Task: estimate the MACE-MPA-0 (machine-learned potential) result for Hg3P2 [Pn-3m].
Answer: bulk modulus B 49 GPa

Q: What does MACE-MPA-0 (machine-learned potential) give for Fe3PtPd [P4mm]?
A: The bulk modulus B is 174 GPa.

Q: What does MACE-MPA-0 (machine-learned potential) give for Mg3ZnO4 [Cmmm]?
A: The bulk modulus B is 154 GPa.

Q: What does vdW-DF-cx give for CoZnO2 [#187]?
A: The bulk modulus B is 167 GPa.

Q: What does PET-OMat-S (machine-learned potential) give for ZrMoN2 [P-6m2]?
A: The bulk modulus B is 265 GPa.

Task: estimate the PET-OMat-S (machine-learned potential) result for Ge7C [P3m1].
Answer: bulk modulus B 66 GPa

Task: estimate the GGA-PBE result for diamond-cubic Ge [Fd-3m].
Answer: bulk modulus B 60 GPa
Measurements on it find a bulk modulus of 77 GPa (298 K).

Q: What does SevenNet-l3i5 (machine-learned potential) give for Li2TaNbO6 [P4/m]?
A: The bulk modulus B is 143 GPa.

Task: estimate the GGA-PBE result for Mg3CuO4 [#10].
Answer: bulk modulus B 154 GPa

Q: What does PET-OMAD-S (machine-learned potential) give for YGaScN3 [#8]?
A: The bulk modulus B is 136 GPa.

Q: What does MACE-MPA-0+D3(BJ) (machine-learned potential) give for MgCdZnTe3 [#156]?
A: The bulk modulus B is 44 GPa.

Task: estimate the GGA-PBE result for MgCuP [#189].
Answer: bulk modulus B 94 GPa

Q: What does PET-OMat-S (machine-learned potential) give for ordered FeSe0.5Te0.5 [#164]?
A: The bulk modulus B is 84 GPa.

Q: What does PBE+D3(BJ) give for MoSSe [#164]?
A: The bulk modulus B is 59 GPa.

Q: What does SevenNet-0 (machine-learned potential) give for TeGeO4 [#65]?
A: The bulk modulus B is 170 GPa.

Q: What does GFN1-xTB (tight binding) give for body-centered cubic W?
A: The bulk modulus B is 284 GPa.
In experiments on it, the bulk modulus is 310 GPa (bcc).

Q: What does r²SCAN give for Ca6SnSiN2 [#225]?
A: The bulk modulus B is 60 GPa.

Q: What does r²SCAN give for InMo [#221]?
A: The bulk modulus B is 160 GPa.

Q: What does GGA-PBEsol give for Sc3TlN [#221]?
A: The bulk modulus B is 116 GPa.

Q: What does r²SCAN give for WS3 [#221]?
A: The bulk modulus B is 102 GPa.

Q: What does SevenNet-l3i5 (machine-learned potential) give for Ti5AlSiC3 [R3m]?
A: The bulk modulus B is 160 GPa.

Q: What does PET-OMAD-S (machine-learned potential) give for gray tin (Sn)?
A: The bulk modulus B is 42 GPa.
As measured, it has a bulk modulus of 43 GPa (diamond cubic (alpha)).

Task: estimate the MACE-MPA-0 (machine-learned potential) result for Mo3Al5 [#47] (remark: doubtful: it relaxed to a cell whose proportions differ from the given one's by over 8%).
Answer: bulk modulus B 161 GPa

Task: estimate the GGA-PBEsol result for InN [F-43m].
Answer: bulk modulus B 135 GPa
Experimentally, InN (wurtzite, P63mc) has a bulk modulus of 139 GPa (from measured elastic constants).

Q: What does MACE-MPA-0 (machine-learned potential) give for FePd [#166]?
A: The bulk modulus B is 164 GPa.

Task: estimate the SevenNet-0 (machine-learned potential) result for MnPtCoNi5 [#47].
Answer: bulk modulus B 192 GPa

Task: estimate the r²SCAN result for C15 ScIr2.
Answer: bulk modulus B 236 GPa

Task: estimate the GGA-PBE result for Ba2LaSbO6 [#12].
Answer: bulk modulus B 115 GPa

Task: estimate the SevenNet-l3i5 (machine-learned potential) result for Mo6AlIn [Pm-3].
Answer: bulk modulus B 253 GPa

Task: estimate the GGA-PBEsol result for infinite-layer CaFeO2 [#123].
Answer: bulk modulus B 128 GPa

Q: What does MACE-MPA-0 (machine-learned potential) give for B2 MgRh?
A: The bulk modulus B is 107 GPa.

Task: estimate the r²SCAN result for Ga5AlN6 [#146].
Answer: bulk modulus B 200 GPa